Simulation summary

S_{As} (site 1 of 3) in monoclinic Ga2PAs (No. 6) (1 in 6) was studied in r2SCAN, where its lattice constant a equals 6.837 Å, its lattice constant b equals 3.929 Å, its lattice constant c equals 9.606 Å, its mean distance from the doped site to its 4 nearest neighbours equals 2.467 Å and its change in volume per atom equals 0.267 %.
Within PBE, a tetragonal NaYBi(001) slab (No. 139) (8.3 Å film) is found to have a density of states within about 0.2 eV of the Fermi level of 0.583 states/eV per atom.
A neutral N vacancy (next to 3 Ge) in Sn3Ge3N8 (R3) (28-atom cell) was studied in RPBE, where its computed widest gap near the Fermi level equals 0.672 eV and its computed gap between filled and empty levels equals 0.000 eV.
trigonal Ga3Al3As3Sb2P (No. 157) was studied in MACE-MPA-0+D3(BJ) (machine-learned potential), where its longitudinal speed of sound in a polycrystal equals 5.154 km/s, its transverse speed of sound in a polycrystal equals 2.735 km/s and its elastic Debye temperature equals 315.1 K.
A slab cut parallel to the (010) plane of elemental gallium (about 12 Å thick) was studied in PBE, where its lattice constant a equals 4.587 Å, its lattice constant b equals 4.604 Å, its mean distance to the nearest neighbour equals 2.648 Å and its height between the outermost atoms equals 9.652 Å.
Within LDA, monoclinic Ga6PNAs4 (No. 8) is found to have a formation energy of -0.30 eV per atom.
Within PBE, a trigonal YScAlN3(11-20) slab (No. 156) (6.3 Å film) is found to have an electron affinity of 1.92 eV.
a beta-disilver telluride(010) slab (6.6 Å film) was studied in SevenNet-l3i5 (machine-learned potential), where its surface energy equals 0.12 J/m².
Within PBE, a monoclinic Pb3Cd2Te5(100) slab (No. 12) (19.2 Å film) is found to have an ionization potential of 4.83 eV.
A neutral In-on-Te antisite (next to 2 Bi and 1 In) in a sheet of BiIn2SbTe6 (20-atom cell) was studied in revTPSS (remark: doubtful), where its work function equals 4.17 eV.
Within PBE+D3(BJ), Si substituting for In (4-fold site) in In2CS (R3m) (1 in 26) (remark: doubtful: it includes the strain energy of another functional's geometry) is found to have a substitution energy of 0.17 eV.
Within PBEsol, Sr_{Y} in matlockite-type yttrium oxide chloride (1 in 8) (remark: doubtful: it includes the strain energy of another functional's geometry) is found to have a substitution energy of 3.91 eV.
Within SevenNet-l3i5 (machine-learned potential), a hexagonal BaPtSb(11-20) slab (No. 187) (4.5 Å film) is found to have a surface energy of 0.40 J/m².
Within PBE, a monoclinic CuGaSeTe(010) slab (No. 9) (8.3 Å film) is found to have an electron affinity of 3.99 eV.
As measured, MgGeO3 (C2/c) has a volume of 10.88 Å³/atom (293 K, diffraction). Within MACE-MPA-0+D3(BJ) (machine-learned potential), MgGeO3 (C2/m) is found to have a volume of 10.2 Å³ per atom.
Measurements on SnO (P4/nmm) find an optical gap of 4.2 eV (nanostructure, 1 layer, electron energy-loss onset). An isolated sheet of orthorhombic tin(II) oxide (No. 31) (1 layer) was studied in HSE06@PBE, where its computed band gap equals 3.32 eV.